First-principles data

CsKTeCl₆ in F4̄3m was studied in revPBE+D3, where its volume equals 31.8 Å³ per atom.
GeC₅Si₂ in Cm was studied in PET-OMAD-S (machine-learned potential), where its volume equals 9.5 Å³ per atom.
ordered Ge₀.₂₅Sn₀.₇₅O₂ in P3 was studied in MACE-MPA-0+D3(BJ) (machine-learned potential), where its volume equals 22.5 Å³ per atom.
Tl₆Al₅GaS₃Se₉ in P31m was studied in PBE+D3(BJ), where its volume equals 26.8 Å³ per atom.
Within DFT-PBE, Hf₂TiSi₃C₆ in Cm is found to have a volume of 12.8 Å³ per atom.
Within MACE-MPA-0+D3(BJ) (machine-learned potential), ordered Sr₀.₅Ca₀.₅TiO₃ in I4̄2m is found to have a volume of 11.6 Å³ per atom.
3C-SiC was studied in MS2, where its volume equals 10.4 Å³ per atom. Experiment gives SiC (F-43m) a volume of 10.35 Å³/atom (diffraction).
zinc-blende AlP in F-43m was studied in MS2, where its volume equals 20.5 Å³ per atom.
zinc-blende Si₀.₅Ge₀.₅ in F4̄3m was studied in PET-OMat-S (machine-learned potential), where its volume equals 21.9 Å³ per atom.
Within DFT-PBE, HfTiSi4 in P2/c is found to have a volume of 15.2 Å³ per atom.
cubic perovskite SrSnO₃ was studied in PET-OMAD-S+D3(BJ) (machine-learned potential), where its volume equals 13.1 Å³ per atom. Experiment gives SrSnO3 (Pnma) a volume of 13.13 Å³/atom (diffraction).
ordered Cs₀.₅Li₀.₅HO in Pm was studied in DFT-PBE, where its volume equals 15.9 Å³ per atom.
Within MACE-MPA-0 (machine-learned potential), Ga4Al4SiGe3O20 in P1 is found to have a volume of 12.1 Å³ per atom.
r-BN was studied in DFT (LDA), where its volume equals 8.5 Å³ per atom. Measurements on BN (F-43m) find a volume of 5.91 Å³/atom (diffraction).
GePb₂ in I4̄m2 was studied in DFT-PBE, where its volume equals 36.9 Å³ per atom.
K2PdBr4 in P4/mmm was studied in PET-OMAD-S (machine-learned potential), where its volume equals 33.1 Å³ per atom. As measured, K2PdBr4 (P4/mmm) has a volume of 33.79 Å³/atom (diffraction).
LaY₂AlO₆ in Cmc2₁ was studied in DFT-r2SCAN, where its volume equals 13.8 Å³ per atom.
GeSiC in Imm2 was studied in PET-OMat-S (machine-learned potential), where its volume equals 14.5 Å³ per atom.
ScAlInGaO₆ in R3 was studied in DFT-PBE, where its volume equals 11.0 Å³ per atom.
Within rigid-ion Morse (force field), Ba6SiGeO10 in I-42m is found to have a volume of 17.3 Å³ per atom.
Within PET-OMAD-S (machine-learned potential), YAl₃Ga₂N₆ in Pmm2 is found to have a volume of 9.8 Å³ per atom.
Within PET-OMat-S (machine-learned potential), Ta4Co8AlAg3 in I4/mmm is found to have a volume of 13.5 Å³ per atom.
Zn5SeTe4 in R3m was studied in DFT-r2SCAN, where its volume equals 27.4 Å³ per atom.
Within DFT (LDA), ordered Cd₀.₅Hg₀.₅S₀.₅Se₀.₅ in P3m1 is found to have a volume of 25.9 Å³ per atom.
Within DFT (LDA), hcp Al in P63/mmc is found to have a volume of 16.0 Å³ per atom. In the lab, Al (Fm-3m) shows a volume of 16.60 Å³/atom (diffraction).
Within DFT (LDA), Ge₇C in P4̄3m is found to have a volume of 18.9 Å³ per atom.
CsRbF2 in P4/mmm was studied in DFT-PBEsol, where its volume equals 24.4 Å³ per atom.
FeGe₂TaO₆ in Fm3̄m was studied in SevenNet-l3i5 (machine-learned potential), where its volume equals 12.2 Å³ per atom.
orthorhombic perovskite NaZnF₃ was studied in CHGNet 0.3.0+D3(BJ) (machine-learned potential), where its volume equals 11.9 Å³ per atom. Experimentally, it has a volume of 11.72 Å³/atom (293 K, diffraction).
GaAlP2 in P-4m2 was studied in WC, where its volume equals 20.5 Å³ per atom.
Ba6HfTiO10 in I-42m was studied in DFT-PBE, where its volume equals 18.9 Å³ per atom.
Within DFT-PBEsol, MgZn₅O₆ in P31m is found to have a volume of 11.8 Å³ per atom.